Calculated properties

Calculations on RhSnSr (#129) with rev-vdW-DF2 yield a minimum optical phonon frequency ω_min at the Γ point (imaginary modes negative) of 72.00 1/cm. As measured, SnS2 (P-3m1) has a thermal conductivity of 3.45 W/(m K) (nanostructure, 16 nm, in the basal plane, 295 K, microfabricated thermoelectric measurement platform). Calculations on 2H-tin disulfide (+0.8% uniaxial strain along [11-20]) with r2SCAN+D3(BJ) yield a minimum optical phonon frequency ω_min at the Γ point (imaginary modes negative) of 204.6 1/cm, an average lattice thermal conductivity at room temperature of 11.19 W/m-K, an in-plane (⊥ c) lattice thermal conductivity at room temperature of 15.71 W/m-K, a lattice contribution to the c-axis thermal conductivity at room temperature of 2.166 W/m-K and a mean phonon thermal conductivity κph at room temperature, excluding phonon-isotope scattering of 11.43 W/m-K. With r²SCAN, we obtain for As3Ga3InN (#25) a minimum optical phonon frequency ω_min at the Γ point (imaginary modes negative) of 49.21 1/cm. In experiments on GePtZr (Pnma), the resistivity is 431 μΩ cm (polycrystal, 300 K, four-probe). Calculations on GePtZr (#186) with PBEsol yield a minimum optical phonon frequency ω_min at the Γ point (imaginary modes negative) of 83.64 1/cm, a phonon contribution to the basal-plane electrical resistivity at room temperature of 50.51 uOhm cm, a phonon-induced electrical resistivity in the c direction at room temperature of 105.3 uOhm cm, a λep of 0.348 and a conduction-electron mean free path at room temperature of 14.55 nm.